Nd5Ir3 (P4/ncc): calculated and measured properties

Formation energy: calculated: revTPSS -0.496 eV/atom; r²SCAN -0.693 eV/atom | expt.: -477.6 kJ/mol, or -0.6187 eV/atom (formation enthalpy, powder, direct synthesis calorimetry)